M06-SX run on ScInN2 (space group P4/nmm, no. 129) finished: calculated smallest direct gap = 1.986 eV
HSE06 hybrid DFT run on LaHfNbO6 (space group P-31c, no. 163), biaxially strained by -1% in the (0001) plane finished: calculated smallest direct gap = 5.447 eV
SCAN run on MgHfF6 (space group Fm-3m, no. 225) finished: calculated smallest direct gap = 8.317 eV
rSCAN run on Cs2HgPbCl6 (space group Fm-3m, no. 225) finished: calculated smallest direct gap = 2.627 eV
HSE06 hybrid DFT run on CdSnTeO6 (space group P312, no. 149), same cell size and shape as CdGeTeO6 finished: calculated smallest direct gap = 4.375 eV
TASK run on FrRb3I4 (space group Cmmm, no. 65), same cell size and shape as FrK3I4 finished: calculated smallest direct gap = 6.854 eV
HSE06 hybrid DFT run on MgHgO2 (space group R-3m, no. 166), uniaxial strain ε = +2% along [1-100] finished: calculated smallest direct gap = 3.652 eV, energy relative to the unstrained cell = 1.914 meV/atom, uniaxial stress, positive in tension = 2.483 GPa
DD-r²SCANH run on Al3As2Sb (space group I-4m2, no. 119) finished: calculated smallest direct gap = 2.020 eV
GW (G₀W₀@HSE06) run on GaPOS3 (space group P1, no. 1), uniaxial strain ε = +2.4% along [001] finished: calculated smallest direct gap = 5.310 eV
mBJ run on Pb6S2SeTe3 (space group C2/m, no. 12) finished: calculated smallest direct gap = 1.154 eV
HSE06 hybrid DFT run on AuHg2BSe2S2 (space group Pmn21, no. 31) finished: calculated smallest direct gap = 1.395 eV
r²SCAN50 run on chalcopyrite magnesium silicon nitride finished: calculated smallest direct gap = 7.876 eV [measured: MgSiN2 (Pna21): smallest direct gap 6.35 eV (film, optical transmittance)]
Hartree-Fock run on SbS2 (space group C2/m, no. 12) finished: calculated smallest direct gap = 7.480 eV
MN15-L run on In2AlP2As (space group I-4m2, no. 119) finished: calculated smallest direct gap = 1.632 eV
PBE0 run on Ca2LaTaO6 (space group R-3, no. 148), biaxially strained by -1.6% in the (0001) plane finished: calculated smallest direct gap = 6.592 eV
MN12-SX run on Tl2HgSiSe4 (space group I-42m, no. 121) finished: calculated smallest direct gap = 1.855 eV
DFT-LDA run on double perovskite tricalcium tungstate, biaxially strained by +2.4% in the (100) plane finished: calculated smallest direct gap = 3.343 eV
GGA-PBEsol run on KHg2InSe4 (space group I222, no. 23), [100], [010] shear strain component = +4.5% finished: calculated smallest direct gap = 1.457 eV
evGW@r²SCAN run on CsCu2Cl2I (space group P21/m, no. 11) finished: calculated smallest direct gap = 4.180 eV
DSH run on MgCd2Te3 (space group Cmc21), -1.5% uniaxial strain along [001] finished: calculated smallest direct gap = 2.615 eV
HSE06 hybrid DFT run on HfNH (space group F-43m) finished: calculated smallest direct gap = 3.373 eV
GW (G₀W₀@r²SCAN) run on Ba4SeTe3 (space group Cmmm, no. 65), same cell size and shape as Pb4SeTe3 finished: calculated smallest direct gap = 1.813 eV
GW (G₀W₀@HSE06) run on cubic zinc peroxide finished: calculated smallest direct gap = 5.735 eV
GGA-PBEsol run on Na2Li2CaP2 (space group R-3m), -2.4% uniaxial strain along [1-100], other dimensions held finished: calculated smallest direct gap = 1.283 eV